First-principles data

3R-MoSe2 (space group R3m), sheet, 3 layers by rev-vdW-DF2 → hole mass (harmonic mean over directions) 0.889 m_e
monoclinic C5Nb6(110) surface, 9.1 Å film by DFT-PBE → density of states within about 0.2 eV of the Fermi level 0.517 states/eV per atom
BiNi2SbY2(11-20) surface (space group #160), 8.9 Å film by DFT (LDA) → electron affinity 3.4 eV
rhombohedral germanium telluride by DFT-PBEsol → volume 26 Å³/atom; vs measured: GeTe (Fm-3m): volume = 27.16 Å³/atom (diffraction)
InN2Sc(001) surface (space group #141), 6.8 Å film by GLLB-SC → calculated band gap 0.8 eV
Al2CS(11-20) surface (space group #166), 6.4 Å film by DFT-PBEsol → electron affinity 4.3 eV
Ca2CuO3 (space group Immm), (001) surface, 18.1 Å film by DFT (LDA) → surface energy 1.1 J/m2
GeO8Si2Sn (space group #47) by SevenNet-0 (machine-learned potential) → shear modulus (Hill average) 125.0 GPa, Young's modulus (Hill average) 318.6 GPa, highest zone-centre vibration of the computed cell 904.1 cm⁻¹, Poisson's ratio (Hill average) 0.275, longitudinal speed of sound in a polycrystal 8.640 km/s, transverse speed of sound in a polycrystal 4.816 km/s
As2GaIn (space group #156), neutral As-on-In antisite defect (site 2 of 2), 32-atom cell, from the pure elements by DFT-PBE → formation energy 1.3 eV
Cd2SSe(100) surface (space group #31), 4.2 Å film by HSE06@PBE → calculated smallest direct gap 3.158 eV
AlIn2O6Sc (space group #187) by DFT-r2SCAN → lattice constant a 3.362 Å, lattice constant c 12.12 Å
BInNSb(11-20) surface (space group #160), 5.4 Å film by PET-MAD-S 1.6 (machine-learned potential) → surface energy 0.7 J/m2
Ca2In(010) surface (space group #62), 5.3 Å film by DFT-PBEsol → mean distance to the nearest neighbour 3.223 Å, distance between the film's outermost nuclei 3.578 Å, shortest distance between two atoms 3.182 Å
AlCu2InO4(010) surface (space group #12), 6.2 Å film by WC → electron affinity 4.5 eV
Ni2GaAs (space group Pmn21), (100) surface, 5.2 Å film by PET-OMat-S (machine-learned potential) → surface energy 1.2 J/m2
Hf2S6Zr, neutral vacancy on the Zr sublattice in a sheet, 36-atom cell by HSEsol → calculated widest gap near the Fermi level 1.958 eV, calculated gap between filled and empty levels 1.958 eV
I2NbS2, Te on the I site in a sheet, 8.33% Te by DFT (LDA) → ionization energy 5.6 eV
Ge2HfN8Si2Sn (space group #1), neutral vacancy on the Ge sublattice (site 1 of 2), 28-atom cell by DFT-PBEsol → net spin moment of the cell 2 μB, largest spin moment on one atom 0.386 μB
YScSi2O7 (space group C2) by DFT-PBE → shear modulus (Hill average) 63.57 GPa, Young's modulus (Hill average) 166.2 GPa, energy of mixing from Sc2Si2O7 and Y2Si2O7 in the C2/m structure 0.180 meV/atom, Poisson's ratio (Hill average) 0.307, longitudinal speed of sound in a polycrystal 7.895 km/s, transverse speed of sound in a polycrystal 4.167 km/s
Se8Sn3Zr (space group #164), I on the Se site (next to 3 Sn), 12.5% I by PBE+D3(BJ) → calculated widest gap near the Fermi level 0.512 eV, calculated gap between filled and empty levels 0.000 eV
CdClHO (space group #186), N on the O site, 1 in 8 by DFT-r2SCAN (remark: doubtful) → largest spin moment on one atom 0.194 μB
NiAu (space group C2/m), (001) surface, 17.1 Å film by vdW-DF-C09 → work function 5.1 eV
ThRu3B2 (space group P6/mmm) by DFT-PBEsol → elastic constant C33 406.3 GPa, elastic constant C44 92.83 GPa, Poisson's ratio (Hill average) 0.310, longitudinal speed of sound in a polycrystal 5.830 km/s, transverse speed of sound in a polycrystal 3.059 km/s, elastic Debye temperature 430.5 K
AlCu2InSe4(11-20) surface (space group #164), 3.9 Å film by DFT (LDA) → calculated smallest direct gap 1.986 eV
Ta2BP, (11-20) film, about 8 Å thick (on the ordered crystal's own axes), with Ga for the outermost B by revPBE → work function 4.6 eV
indium monotelluride (space group #140) by DFT-r2SCAN → formation energy -0.4 eV/atom; vs measured: formation enthalpy = -17.2 kcal/mol, or -0.373 eV/atom (298 K)
Pb3SSe4Sn2(11-20) surface (space group #160), 4.2 Å film by DFT-PBEsol → ionization energy 4.7 eV
ScSi2V(100) surface (space group #31), 7.2 Å film by TPSS (remark: doubtful: it includes the strain energy of another functional's geometry) → surface energy 1.8 J/m2
CsHgI6PdRb (space group #119) by DFT-PBE → volume 44 Å³/atom
AgGaSeTe (space group P3m1), (11-20) surface, 3.8 Å film by PBE+D3(BJ) (remark: doubtful: it includes the strain energy of another functional's geometry) → surface energy 0.1 J/m2
MgO2Zn (space group #166), neutral vacancy on the Mg sublattice, 64-atom cell, from the pure elements by DFT-r2SCAN → formation energy 7.6 eV
HfN2Zr(11-20) surface (space group #187), 9.4 Å film by optB88-vdW (remark: doubtful: it includes the strain energy of another functional's geometry) → surface energy 2.8 J/m2